Computed values

According to DFT-r2SCAN, Ta2InC (space group R3m) (remark: without LO-TO splitting) has a top zone-centre optical mode of 651 cm-1. At the DFT-r2SCAN level, 2H-CuYO2 (-1.6% uniaxial deformation along [0001]) (remark: without LO-TO splitting) shows a top zone-centre optical mode of 754 cm-1. At the DFT-PBEsol level, wurtzite-derived zinc silicon nitride ((001) in-plane biaxial strain of +1%, no out-of-plane cell relaxation) (remark: without LO-TO splitting) shows a top zone-centre optical mode of 906 cm-1. According to DFT-r2SCAN, monoclinic ordered Ca2SeBr0.5Cl1.5 (space group Cm) (remark: without LO-TO splitting) has a top zone-centre optical mode of 270 cm-1. When unstrained AgNCO (P21/m) is measured, the highest zone-centre phonon is 2152 cm⁻¹ (powder, FT-IR absorption). At the PET-MAD-S 1.6+D3(BJ) (machine-learned potential) level, monoclinic AgNCO (space group P21/m) (-4.5% uniaxial deformation along [100]) (remark: without LO-TO splitting) shows a top zone-centre optical mode of 2223 cm-1. According to DFT-HSE06, tetragonal TiHf2Al (space group P4/mmm) (fixed HgHf2Ti cell) (remark: without LO-TO splitting) has a top zone-centre optical mode of 250 cm-1. At the DFT-PBEsol level, orthorhombic AlLa2Te (space group Cmcm) (remark: without LO-TO splitting) shows a top zone-centre optical mode of 277 cm-1. At the DFT-HSE06 level, Cd5S2Se3 (space group R3m) (+1% biaxial strain in the (0001) plane) (remark: without LO-TO splitting) shows a top zone-centre optical mode of 287 cm-1.